DFT results

titanium vanadium molybdenum nitride Ti2VMoN2 (space group Imm2, orthorhombic), under uniaxial strain of -3% in the [001] direction by r2SCAN+rVV10 → volume 11.6 Å³ per atom
cesium chloride CsCl (space group P6_3/mmc, hexagonal) by r²SCAN → volume 42.8 Å³ per atom [expt.: CsCl (Pm-3m): volume = 35.04 Å³/atom (diffraction)]
LiSr4B3N6 (space group Im-3m, cubic) by LDA → volume 13.9 Å³ per atom [expt.: volume = 14.80 Å³/atom (diffraction)]
intermetallic CrRu2Ga (space group Fm-3m, cubic) by SevenNet-l3i5 (machine-learned potential) → volume 13.5 Å³ per atom
strontium platinum germanide SrPtGe3 (space group I4mm, tetragonal), at 5 GPa by SevenNet-0 (machine-learned potential) → volume 20.0 Å³ per atom
cesium silver niobium selenide Cs2AgNbSe4 (space group Fddd, orthorhombic) by PBEsol → volume 34.0 Å³ per atom [expt.: volume = 34.89 Å³/atom (diffraction)]
intermetallic TiV3 (space group Fm-3m, cubic) by r²SCAN → volume 14.1 Å³ per atom
intermetallic WPt2 (space group Immm, orthorhombic) by PET-OMAD-S (machine-learned potential) → volume 15.0 Å³ per atom
intermetallic Ca2RuGa3 (space group R-3m, rhombohedral) by SOGGA → volume 18.4 Å³ per atom
yttrium gallium nitride YGaN2 (space group I-42d, tetragonal) by r²SCAN → volume 13.3 Å³ per atom
intermetallic Ca2CuZn3 (space group R-3m, rhombohedral) by rVV10 → volume 19.7 Å³ per atom
scandium sulfide Sc4S (space group R-3m, rhombohedral), at 0.5 GPa by HISS → volume 22.8 Å³ per atom
NaLiTeO4 (space group I-4) by PBEsol → volume 16.4 Å³ per atom
RbCsMgCl4 (space group I4mm) by r²SCAN → volume 30.3 Å³ per atom
lead tin selenide PbSn2Se3 (space group Immm, orthorhombic) by PET-OMat-S (machine-learned potential) → volume 28.5 Å³ per atom
Zr2Ge (space group I4/mcm) by r²SCAN → volume 20.0 Å³ per atom